{"compound": "LiNbSO", "space_group": "C2/m", "method": "MACE-MPA-0+D3(BJ) (machine-learned potential)", "energy of formation [eV/atom]": -1.81}
{"compound": "ScHfAu4", "system": "(010) film, about 9 Å thick ({100} on the underlying tetragonal axes), with Pt for the outermost Au", "method": "HSE06", "theoretical band gap [eV]": 0.00}
{"compound": "Sn₃S₅Se", "system": "S-site P (site 2 of 2) in a sheet, on 1 of 20 sublattice sites", "method": "HSE06", "remark": "doubtful: it includes the strain energy of another functional's geometry", "substitution energy [eV]": 2.60}
{"compound": "half-Heusler NiMnSb", "system": "Ni-site Pd, on 1 of 8 sublattice sites", "method": "PBEsol", "density of states within about 0.4 eV of the Fermi level [states/eV per atom]": 0.305, "spin polarisation near the Fermi level [%]": 64.17, "net spin moment of the cell [μB]": 32, "largest spin moment on one atom [μB]": 3.660}
{"compound": "Pt₇Cu", "space_group": "No. 225", "system": "Cu-site Sn, on 1 of 4 sublattice sites", "method": "r2SCAN", "remark": "doubtful", "substitution energy [eV]": -0.93}
{"compound": "Ti₅Ga₂Sn", "space_group": "No. 69", "system": "Sn-site Sb, on 1 of 4 sublattice sites", "method": "r2SCAN", "lattice constant a [Å]": 9.695, "lattice constant b [Å]": 9.712, "lattice constant c [Å]": 11.65, "mean distance from the doped site to its 10 nearest neighbours [Å]": 2.844, "change in volume per atom [%]": -0.185}
{"compound": "HfMoSi₄", "space_group": "No. 123", "system": "(101)-oriented surface, 12.0 Å thick layer", "method": "r2SCAN", "mean distance to the nearest neighbour [Å]": 2.577, "distance between the film's outermost nuclei [Å]": 10.83, "shortest distance between two atoms [Å]": 2.481}
{"compound": "V₃PdCu", "space_group": "No. 107", "method": "MACE-MPA-0 (machine-learned potential)", "elastic constant C44 [GPa]": 74.61, "Poisson's ratio (Hill average)": 0.349, "longitudinal speed of sound in a polycrystal [km/s]": 5.598, "transverse speed of sound in a polycrystal [km/s]": 2.696, "elastic Debye temperature [K]": 379.0}
{"compound": "TaIr", "space_group": "No. 123", "experiment": "TaIr (Pmma): volume 15.47 Å³/atom (diffraction)", "method": "r2SCAN", "volume [Å³/atom]": 15.8}
{"compound": "rock-salt indium(III) arsenide", "system": "In-site Re, on 1 of 16 sublattice sites", "method": "PBEsol", "remark": "doubtful", "density of states within about 0.4 eV of the Fermi level [states/eV per atom]": 0.457}
{"compound": "HfCrAlC", "space_group": "P-6m2", "system": "neutral Al interstitial, 32-atom cell", "method": "mBEEF", "density of states within about 0.4 eV of the Fermi level [states/eV per atom]": 0.322, "spin polarisation near the Fermi level [%]": 10.27, "largest spin moment on one atom [μB]": 2.313}
{"compound": "KBrF₆ (potassium hexafluorobromate(V))", "space_group": "No. 166", "system": "(112̄0)-oriented surface, 11.5 Å thick layer", "method": "HSE06", "electron affinity [eV]": 3.82}
{"compound": "Mg₂Co₃Ga", "system": "slab model of the (101̄0) surface, thickness: approx. 8 Å, indexing: ordered cell", "method": "HSE06", "theoretical band gap [eV]": 0.00}
{"compound": "Ti3In", "space_group": "Pm-3m", "system": "neutral In-on-Ti antisite, 32-atom cell", "method": "HISS", "density of states within about 0.4 eV of the Fermi level [states/eV per atom]": 0.769}
{"compound": "Sc₅Ir₄In", "space_group": "No. 123", "system": "(110)-oriented surface, 8.8 Å thick layer", "method": "vdW-DF-cx", "work function [eV]": 3.43}
{"compound": "HgCrF₆", "space_group": "No. 148", "system": "neutral Ar in an interstitial position, 32 atoms/cell", "method": "HSE06", "theoretical gap between filled and empty levels [eV]": 2.852, "net spin moment of the cell [μB]": 8, "largest spin moment on one atom [μB]": 1.723}
{"compound": "Ga₄TeSeS₂", "system": "freestanding sheet", "method": "HSEsol", "remark": "doubtful", "electron affinity [eV]": 3.61}
{"compound": "Sn4GeSSe9", "space_group": "Cm", "system": "sheet, 2 layers", "method": "optPBE-vdW", "remark": "doubtful", "ionization energy [eV]": 6.03}
{"compound": "hexagonal LaH₃O₃", "system": "neutral vacancy on the O sublattice, supercell size: 28 atoms, reference: pure elements", "method": "HSE06", "remark": "doubtful: it includes the strain energy of another functional's geometry", "defect formation energy [eV]": 3.90}
{"compound": "KCuSi2", "space_group": "P4/mmm", "method": "HSE06", "lattice constant a [Å]": 5.043, "lattice constant c [Å]": 6.543, "density [g/cm³]": 1.585, "mean distance to the nearest neighbour [Å]": 2.520, "mean distance from Si to its nearest neighbour [Å]": 2.064}
{"compound": "MoWPd2Pt2", "space_group": "Pmm2", "method": "mBEEF", "density of states within about 0.4 eV of the Fermi level [states/eV per atom]": 0.563}
{"compound": "Ti₄AlN₃", "space_group": "No. 194", "system": "Ti-site Fe (6-fold site), 4.17% Fe-doped", "method": "r2SCAN", "lattice constant a [Å]": 2.981, "lattice constant c [Å]": 23.39, "mean distance from the doped site to its 6 nearest neighbours [Å]": 2.150, "change in volume per atom [%]": -0.051}
{"compound": "Cr₂Ti₃NbN₆", "space_group": "No. 156", "system": "Nb-site Mo, on 1 of 4 sublattice sites", "method": "PBEsol", "density of states within about 0.4 eV of the Fermi level [states/eV per atom]": 0.449, "spin polarisation near the Fermi level [%]": 6.81, "net spin moment of the cell [μB]": 16.43, "largest spin moment on one atom [μB]": 1.968}
{"compound": "Ca2Zn3Al", "space_group": "P63/mmc", "system": "Au substituting for Zn, 1 in 18", "method": "PBEsol", "density of states within about 0.4 eV of the Fermi level [states/eV per atom]": 0.418}
{"compound": "LaRhGa₄Ge₂", "space_group": "No. 123", "method": "BEEF-vdW", "energy of formation [eV/atom]": -0.47}
{"compound": "Cd4HgZn3Se8", "space_group": "Cm", "system": "neutral Cd vacancy (site 1 of 4), 32-atom cell, from the pure elements", "method": "PBEsol", "defect formation energy [eV]": 2.93}
{"compound": "LaScPd₂", "space_group": "No. 123", "system": "neutral Pd-on-Sc antisite, 32 atoms/cell", "method": "HSE06", "density of states within about 0.4 eV of the Fermi level [states/eV per atom]": 0.607}
{"compound": "Ta₅CN₄", "space_group": "No. 187", "method": "r2SCAN", "energy of formation [eV/atom]": -1.14}
{"compound": "CaCuBi", "space_group": "No. 129", "system": "(100)-oriented surface, 11.3 Å thick layer", "method": "TM", "remark": "doubtful: it includes the strain energy of another functional's geometry", "surface energy [J/m2]": 0.82}
{"compound": "Sc₃Te₂Se₂", "space_group": "No. 2", "system": "Sc-site Y (next to 3 Se and 3 Te), on 1 of 12 sublattice sites", "method": "SG4", "density of states within about 0.4 eV of the Fermi level [states/eV per atom]": 0.361}
{"compound": "PtNi₃", "space_group": "No. 12", "system": "(010)-oriented surface, 7.8 Å thick layer", "method": "PBEsol", "mean distance to the nearest neighbour [Å]": 2.434, "distance between the film's outermost nuclei [Å]": 6.476, "shortest distance between two atoms [Å]": 2.392}
{"compound": "Sc₆N₅", "space_group": "No. 12", "system": "(110)-oriented surface, 13.6 Å thick layer", "method": "r2SCAN", "mean distance to the nearest neighbour [Å]": 2.132, "distance between the film's outermost nuclei [Å]": 12.76, "shortest distance between two atoms [Å]": 2.030}